With LDA, we obtain for a neutral vacant zirconium site (Va_Zr) (14-fold site) in trigonal FeZr6Si2 (#157) (27-atom cell, from the pure elements) (remark: doubtful: it includes the strain energy of another functional's geometry) a formation energy of 3.4 eV.
Calculations on the (010) surface plane of monoclinic SnPbSr2O6 (#14) (11.8 Å film) with PBEsol+D3(BJ) yield an electron affinity of 5.1 eV.
Calculations on triclinic CdLiAgSiSe2S2 (#1) with HSE06 yield a volume of 23 Å³/atom.
Calculations on orthorhombic Cu2GeSe3 with PBEsol yield a volume of 21 Å³/atom. Experimentally, Cu2GeSe3 (Cc) has a volume of 21.48 Å³/atom (293 K, diffraction).